crystal & symmetry & case & measured & theory & calculated band gap [eV] \\
\hline
CLYC (Cs$_{2}$LiYCl$_{6}$) & - & 1.5 GPa & Cs2LiYCl6 (Fm-3m) at ambient pressure: band gap 7.5 eV (estimate from optical spectroscopy) & DFT-PBEsol & 4.8 \\
K$_{3}$Cl$_{2}$Br & P-3m1, no. 164 & - & - & GW (G₀W₀@PBE) & 7.1 \\
CdZnGeO4 & Imma & - & - & PBE+D3(BJ) & 0.7 \\
cubic diamond (C) & - & - & band gap 5.5 eV (diamond, 298 K) & PBEsol+D3 & 4.1 \\